Task: estimate the GGA-PBEsol result for Ni$_2$LuLa$_2$ in Cmmm.
Answer: cell volume per atom 23.1 Å3/atom

Q: What does r²SCAN give for Cu2CdSiS4 in Pmn21 (-1.5% uniaxial strain along [010])?
A: The cell volume per atom is 19.0 Å3/atom.
Experiment gives unstrained Cu2CdSiS4 (Pmn21) a volume of 19.24 Å³/atom (diffraction).

Task: estimate the GGA-PBEsol result for CoAg2SnSe4 in I-4 (remark: not the ground state).
Answer: total magnetic moment per atom 0.35 μ_B/atom

Task: estimate the r²SCAN result for TiBaAs$_2$ in P6$_3$/mmc ((0001) plane strained biaxially by +3.6%) (remark: without LO-TO splitting).
Answer: top zone-centre optical mode 236 cm⁻¹

Q: What does r²SCAN give for ordered Sc$_{0.5}$In$_{0.5}$N in P$\bar{4}$m2?
A: The E$_f$ is -0.99 eV/atom.

Q: What does WC give for CdBeSi$_2$As$_4$ in I$\bar{4}$ (ε_[001] = -2.25%, uniaxial)?
A: The cell volume per atom is 21.1 Å3/atom.

Q: What does r²SCAN give for RbCsH$_4$N$_2$ in Pm?
A: The shortest H–neighbor distance in the first coordination shell is 1.024 angstrom and the maximum distance from H to its first-shell neighbors is 1.025 angstrom.

Q: What does HSE12s give for ZnCuAgGeTe$_4$ in I$\bar{4}$ (remark: doubtful)?
A: The theoretical E$_{gap}$ is 0.53 eV.

Q: What does WC give for Ca$_4$AsSeSCl in I$\bar{4}$m2?
A: The E$_f$ is -1.92 eV/atom.

Q: What does DFT-LDA give for Ti$_3$TeSe$_5$ in P31m (remark: doubtful: it includes the strain energy of another functional's geometry)?
A: The E$_f$ is -1.07 eV/atom.

Task: estimate the r²SCAN result for Cu$_2$VTiGe$_4$ in P4mm.
Answer: e-ph resistivity at 300 K (I ∥ ab) 28.88 μΩ·cm, ρ$_c$ (phonon-limited, 300 K) 81.49 μΩ·cm, e-ph coupling constant 0.211 and conduction-electron mean free path at 300 K 10.54 nm

Q: What does HSE06+D3 give for 3R-MoS2 in R3m (-2% uniaxial strain along [1-100])?
A: The cell volume per atom is 17.4 Å3/atom.
As measured, unstrained MoS2 (R3m) has a volume of 17.61 Å³/atom (diffraction).

Q: What does GFN1-xTB (tight binding) give for Ru$_7$Ti in Fm$\bar{3}$m?
A: The bulk modulus K is 194 GPa.

Task: estimate the GGA-PBEsol result for Zn$_4$CuIrSi$_2$ in P$\bar{6}$m2.
Answer: elastic stiffness constant C$_{33}$ 236.1 GPa, elastic stiffness constant C$_{44}$ 28.89 GPa, Poisson's ratio (Hill) 0.376, longitudinal sound velocity v$_l$ (polycrystalline) 4.726 km s⁻¹, isotropic aggregate V$_S$ 2.108 km s⁻¹ and θ$_D$ from elastic constants 292.6 K

Q: What does MS1 give for Sn$_2$Pb$_2$SeTe$_3$ in R$\bar{3}$m (remark: doubtful: it includes the strain energy of another functional's geometry)?
A: The E$_f$ is -0.33 eV/atom.

Q: What does HSE give for MgAg$_2$GeS$_2$Se$_2$ in Fmm2 (remark: doubtful)?
A: The hole effective mass (harmonic mean over directions) is 0.452 m₀.

Task: estimate the HSE06+D3 result for rhombohedral sulphur in R$\bar{3}$ (under 2 GPa pressure).
Answer: frequency of the lowest Γ-point optical mode (negative values denote imaginary frequencies) 99.53 cm⁻¹

Task: estimate the r²SCAN50 result for ZnLi$_2$GeTe$_4$ in I$\bar{4}$2m.
Answer: theoretical E$_{gap}$ 3.35 eV

Task: estimate the DFT-LDA result for Ag$_2$RhNb in P4/mmm.
Answer: near-Fermi-level density of states (DOS, window half-width ≈ 0.2 eV) 1.004 states/eV per atom and ⟨v$_F$⟩ 3.494 10⁵ m/s

Q: What does PBEsol+DMFT give for WNiS$_4$ in P2/c?
A: The max. long-lived d moment (PM state) is 0.138 μB, the largest unscreened (instantaneous) d-shell local moment is 0.988 μB and the m*/m$_{band}$ is 1.141.

Q: What does GGA-PBEsol give for Hf$_5$NbC$_6$ in P$\bar{3}$m1?
A: The cell volume per atom is 12.0 Å3/atom.

Task: estimate the GGA-PBEsol result for GaSn$_2$La$_3$ in P$\bar{3}$m1.
Answer: theoretical E$_{gap}$ 0.00 eV

Task: estimate the r²SCAN+D3(BJ)-ATM result for alpha-zinc pyrovanadate in C2/c ((001) plane strained biaxially by +2%).
Answer: mean electronic dielectric constant ε$_∞$ 4.069 and zero-frequency electronic refractive index (directional average) 2.017

Task: estimate the GGA-PBEsol result for TiScN in P$\bar{6}$m2.
Answer: frequency of the lowest Γ-point optical mode (negative values denote imaginary frequencies) 88.14 cm⁻¹, e-ph resistivity at 300 K (I ∥ ab) 23.83 μΩ·cm, ρ$_c$ (phonon-limited, 300 K) 34.16 μΩ·cm, e-ph coupling constant 0.135 and conduction-electron mean free path at 300 K 12.63 nm